Formula & Symmetry & System & experiment & Method & Result \\
\hline
Ca3CeAgV3O13 & P-1 & (010) surface, on: anion & - & r²SCAN+U & H adsorption energy at an anion site -1.03 eV \\
ZrNb$_3$C$_4$ & R-3m, no. 166 & - & - & r²SCAN & K$_0$ 291 GPa \\
MgAlTaWN$_4$ & Pmn2$_1$, no. 31 & - & - & r²SCAN & mean atomic volume 9.5 Å³ per atom \\
YPt$_2$Sn(10-16) surface & P6$_3$/mmc, no. 194 & - & - & r²SCAN & surface energy σ 1.37 J m⁻² \\
Sr$_4$CaSi$_3$ & I4/mcm, no. 140 & neutral calcium vacancy ($\mathrm{V_{Ca}}$) & - & r²SCAN & change in net spin moment caused by a single vacancy 0.00 μ_B \\
Mg4Zn3O7 & P63 & - & - & r²SCAN & K$_0$ 135 GPa \\
ScAlO3 perovskite & Pnma & - & bulk modulus = 232 GPa (orthorhombic perovskite, 298 K) & r²SCAN & K$_0$ 229 GPa \\
LaPrSn$_6$ & Fm-3m, no. 225 & - & - & r²SCAN & modulus of rigidity 27 GPa; modulus of elasticity 71 GPa \\
Ag2In2Se3S & C2 & - & - & r²SCAN+rVV10 & K$_0$ 36 GPa \\
MgSc$_2$Se$_4$ (magnesium scandium selenide) & P6$_1$22, no. 178 & - & - & r²SCAN & density 4.38 g/cc; E$_{hull}$ (compound itself excluded from the hull) 64 meV/atom; atomization energy per atom 4.61 eV per atom \\
FePt$_3$Sb$_3$As$_3$Te$_2$ & P2$_1$, no. 4 & neutral antimony vacancy ($\mathrm{V_{Sb}}$) & - & r²SCAN+rVV10 & change in net spin moment caused by a single vacancy 0.98 μ_B \\
Sr4Zn3Al2Si18 & P23 & no spin & - & r²SCAN & calculated E$_g$ (direct) 0.16 eV \\
anatase-type ZrO2 & I41/amd & (102) surface & ZrO2 (monoclinic, P21/c): mean surface energy = 3.4 J/m² (surface enthalpy, anhydrous surface, averaged over facets, calorimetry on nanoparticles) & PBEsol & surface energy σ 1.13 J m⁻² \\
Ti3InGaB4 & Pmn21 & - & - & PBEsol & mean atomic volume 11.9 Å³ per atom \\
Pb$_4$La$_4$Th$_5$O$_{20}$ & Cmcm, no. 63 & - & - & r²SCAN & mean atomic volume 21.6 Å³ per atom \\
Sc$_2$Al$_2$Te$_5$ & P6$_3$/mmc, no. 194 & - & - & r²SCAN+D4 & density 4.85 g/cc; E$_{hull}$ (compound itself excluded from the hull) 108 meV/atom; density of states at the Fermi energy 0.31 per eV per atom \\
HfCl2 & P63/mmc & - & - & r²SCAN+D4 & density 6.52 g/cc; E$_{hull}$ (compound itself excluded from the hull) 26 meV/atom \\
orthorhombic HoNi4In & Cmmm, no. 65 & - & - & r²SCAN & mean atomic volume 14.8 Å³ per atom \\
NiPt$_2$Sn$_6$ & I4/mmm, no. 139 & - & - & r²SCAN & mean atomic volume 21.8 Å³ per atom \\
CoNi$_7$Si$_8$ & P-1, no. 2 & - & - & r²SCAN & modulus of rigidity 93 GPa; modulus of elasticity 238 GPa \\
Cs2MgBr2Cl2 & I4/mmm & - & - & r²SCAN & density 3.66 g/cc; E$_{hull}$ (compound itself excluded from the hull) 2 meV/atom; atomization energy per atom 3.31 eV per atom \\
Cu$_3$Sn & P6$_3$/mmc, no. 194 & - & Cu3Sn (Pmmn): shear modulus = 41.69 GPa (293 K, from Young's modulus and Poisson's ratio measured in compression); Cu3Sn (phase not stated): Young's modulus = 132 GPa & r²SCAN & modulus of rigidity 44 GPa; modulus of elasticity 118 GPa \\
Y$_8$Al$_3$AsO$_{19}$ & P2$_1$, no. 4 & - & - & r²SCAN & density 4.76 g/cc; atomization energy per atom 6.73 eV per atom \\
orthorhombic AlGeTaO6(001) & Pbcn, no. 60 & - & - & r²SCAN & surface energy σ 1.27 J m⁻² \\